- rock-salt titanium carbide, ε_[001] = -1.5%, uniaxial: MEAM (force field) atomic volume 10.7 A^3/atom; vs expt.: unstrained TiC (Fm-3m): volume = 10.13 Å³/atom (diffraction)
- HgGa4P4Se in #160, under biaxial strain of +1.5% in the (0001) plane: PBEsol atomic volume 22.0 A^3/atom
- Ti3Fe6In2Ga in #71: PET-OMat-S (machine-learned potential) atomic volume 13.5 A^3/atom
- CaSnF6 in Fm-3m: MS1 atomic volume 19.1 A^3/atom
- HgPb2Br4 in #12: r2SCAN atomic volume 38.9 A^3/atom
- HfIr in #65: PET-OMat-S (machine-learned potential) atomic volume 17.6 A^3/atom
- K5PS in #123: SCAN atomic volume 31.8 A^3/atom
- SrPtCuZn in #160: BLYP atomic volume 23.2 A^3/atom